First-principles data

MACE-MPA-0 (machine-learned potential) run on AlB2-type VB2 (P6/mmm), +1.5% uniaxial strain along [0001] finished: cell volume per atom = 8 Å³/atom [measured: unstrained VB2 (P6/mmm): volume = 7.82 Å³/atom (diffraction)]
GGA-PBEsol run on AuRuZrMg (P4mm, #99) finished: cell volume per atom = 17 Å³/atom
r2SCAN+D4 run on Ga2In3P2Sb3 (R3m, #160), uniaxial strain ε = -1% along [0001] finished: cell volume per atom = 28 Å³/atom
r²SCAN run on Nb4N5 (I4/m, #87), biaxially strained by +0.8% in the (001) plane finished: cell volume per atom = 11 Å³/atom [measured: unstrained Nb4N5 (I4/m): volume = 11.28 Å³/atom (diffraction)]